DFT results

1. tetragonal Ag<sub>2</sub>BeGeO<sub>4</sub> (#82): HISS+SOC volume 12 Å³ per atom
2. NiAs-type AlAs (#194): PET-OMAD-S (machine-learned potential) volume 18 Å³ per atom [measured: AlAs (F-43m): volume 22.67 Å³/atom (diffraction)]